hexagonal NiSe by PBEsol (remark: doubtful: the k-mesh, or the interpolation on it, may be too coarse) → phonon-induced electrical resistivity parallel to the basal plane at 300 K 30.56 μΩ-cm, phonon-limited electrical resistivity ρc at 300 K 18.82 μΩ-cm, electron-phonon interaction constant lambda 0.689, electronic mean free path at T = 300 K 4.156 nm
α-GeTe (space group R3m), -3% biaxial strain in the (0001) plane, other dimensions held by PET-OMAD-S (machine-learned potential) → minimum optical phonon frequency ω_min at the Γ point (imaginary modes negative) 82.71 1/cm
orthorhombic AlInN2 (space group #26), on the lattice of GaAlN2 by PBE → theoretical band gap 2.38 eV [experimental value: Al0.5In0.5N (alloy, wurtzite, P63mc): optical gap 2.56 eV (film, sputtered on sapphire, degenerate n-type 10^20-10^21 cm-3, Burstein-Moss shifted)]
trigonal AlYN2 (space group #156) by PBEsol → bulk modulus B 138 GPa
cubic Al3Sc (space group #221), on the lattice of LiAl3 by r²SCAN → electronic DOS in a window of about ±0.2 eV centered on the Fermi energy 0.268 states/eV per atom, avg. Fermi velocity vF 8.725 10⁵ m/s, intraband plasma frequency ωp (isotropic average) 6.076 eV, direction-averaged resistivity scaling figure of merit (ρ0λ) 12.76 10⁻¹⁶ Ω m²
C15 Mo2Zr (space group #227), +1.2% biaxial strain in the (001) plane by PBEsol → room-temperature resistivity 13.3 μΩ-cm
GaAlN2 (space group R3m) by CHGNet 0.3.0 (machine-learned potential) → cell volume per atom 11.2 Å3/atom
cubic Cd3BaO4 (space group #221) by r²SCAN (remark: doubtful: it includes the strain energy of another functional's geometry) → formation energy referenced to the Fm-3m phases of CdO and BaO 190.1 meV atom⁻¹
cubic diamond (C), +1.6% uniaxial strain along [001] by RPBE → cell volume per atom 5.9 Å3/atom [experimental value: unstrained C (Fd-3m): volume 5.67 Å³/atom (303 K, diffraction)]
rhombohedral CaCAs2 (space group #166) by PBEsol (remark: doubtful) → conduction-band effective mass 0.93 m₀
wurtzite GaP (space group P63mc) by PBEsol → polycrystalline shear wave velocity 3.553 km s⁻¹, Debye temperature from elastic constants 431.7 K [experimental value: GaP (F-43m): transverse speed of sound 3.75 km/s; GaP (sphalerite, F-43m): Debye temperature 446 K]
tetragonal AlIn2As2Sb (space group #119) by r²SCAN → ΔEf -0.36 eV atom⁻¹
tetragonal BaO2 (space group #139), at 2.5 GPa by PBE+D3(BJ) → conduction-band effective mass 0.54 m₀
tetragonal MoTiNb (space group #107) by SevenNet-l3i5 (machine-learned potential) → minimum optical phonon frequency ω_min at the Γ point (imaginary modes negative) 145.1 1/cm
tetragonal Sc2BGe2 (space group #139) by PBEsol → cell volume per atom 18.1 Å3/atom
CaZn2As2 (space group P-3m1) by revPBE → mh* (harmonic average over directions) 0.159 m₀
cubic WBeO4 (space group #216) by PET-OMat-S (machine-learned potential) → Hill-averaged shear modulus GH 28.85 GPa, polycrystalline Young's modulus (Hill) 77.45 GPa, Poisson's ratio from the Hill-averaged bulk and shear moduli 0.342, polycrystalline longitudinal elastic wave velocity vl 5.922 km s⁻¹, polycrystalline shear wave velocity 2.900 km s⁻¹, Debye temperature from elastic constants 353.1 K
K (space group Fm-3m) by PBEsol → bulk modulus B 4 GPa [experimental value: K (Im-3m): bulk modulus 3.2 GPa (300 K)]
zinc-blende ZnS by LDA (remark: without LO-TO splitting) → maximum zone-center phonon frequency (no LO-TO splitting) 292 1/cm [experimental value: highest zone-centre phonon 276.9 cm⁻¹ (inelastic neutron scattering at room temperature)]
tetragonal GaAgRuTi (space group #119) by RPBE → electronic DOS in a window of about ±0.2 eV centered on the Fermi energy 0.650 states/eV per atom, avg. Fermi velocity vF 3.558 10⁵ m/s
rhombohedral LaOF by HSE06@PBE → theoretical direct band gap 6.587 eV
tetragonal AlBP2 (space group #115), -2.25% biaxial strain in the (110) plane by GW (G₀W₀@PBE) (remark: doubtful: the step to a band edge, which was taken from another method's bands, may not hold here) → theoretical band gap 1.13 eV
A15 IrV3 (space group #223) by PBEsol → crystallographic density Dx 10.83 g/cc, average nearest-neighbor distance 2.434 Å, a-axis length 4.729 Å, average of the 12 shortest interatomic distances from the Ir site 2.644 Å [experimental value: a = 4.788 Å (A15)]
B1 SrS, at 2 GPa by HSE06@PBE → theoretical band gap 3.40 eV [experimental value: SrS (face-centred cubic, Fm-3m) at ambient pressure: band gap 4.3 eV]
Cd2BeSeTe2 (space group I-4m2) by PBEsol → elastic stiffness c13 42.47 GPa, elastic stiffness c33 73.95 GPa, elastic stiffness c44 26.66 GPa, Poisson's ratio from the Hill-averaged bulk and shear moduli 0.325, polycrystalline longitudinal elastic wave velocity vl 3.704 km s⁻¹, polycrystalline shear wave velocity 1.886 km s⁻¹
rhombohedral Mg3S2 (space group #155) by SevenNet-l3i5 (machine-learned potential) (remark: without LO-TO splitting) → maximum zone-center phonon frequency (no LO-TO splitting) 250 1/cm
gray tin (Sn), +3% biaxial strain in the (001) plane, other dimensions held by GFN1-xTB (tight binding) → strain-induced change in total energy 22.98 meV atom⁻¹, avg. in-plane stress (+ = tension) 3.359 GPa
cubic BN (space group #216), -1% biaxial strain in the (111) plane by GW (G₀W₀@PBEsol) → theoretical band gap 6.05 eV [experimental value: unstrained BN (zincblende, F-43m): band gap 6.4 eV (300 K)]
B2 RuTi (space group #221) by PBEsol → ΔEf -0.76 eV atom⁻¹ [experimental value: formation enthalpy -154 kJ/mol (by calorimetry)]
rhombohedral W3Ta2 (space group #166) by PBE+rVV10L → cell volume per atom 16.8 Å3/atom
Heusler TaRu2Ga (space group Fm-3m) by PBEsol → bulk modulus B 266 GPa
trigonal ZnHgSSe (space group #156) by Stillinger-Weber (force field) → cell volume per atom 23.8 Å3/atom